Computed values

Q: What does BLYP give for MoNa2O4 (Fd-3m, No. 227) ((001) in-plane biaxial strain of -1%)?
A: The energy difference ΔE with respect to the unstrained lattice is 0.958 meV per atom and the average in-plane stress (tensile positive) is -1.089 GPa.

Q: What does LDA give for ReSe8TaW2 (Pmm2, No. 25)?
A: The net spin moment is 0.00 μB per atom.

Task: estimate the PBE result for CsCl-type LaZn (Pm-3m).
Answer: mean density of states in a window of roughly ±0.2 eV centred on EF 1.069 states/eV per atom and mean carrier speed at the Fermi energy 4.009 10⁵ m/s

Q: What does PBE give for CrNaSe2 (C2/m, No. 12) (at 1 gigapascals) (remark: not the ground state)?
A: The net spin moment is 0.00 μB per atom.
In the lab, CrNaSe2 (R-3m) at ambient pressure shows a saturation moment per atom of 0.75 μB (single crystal, in a saturating field, 2 K, SQUID magnetometry).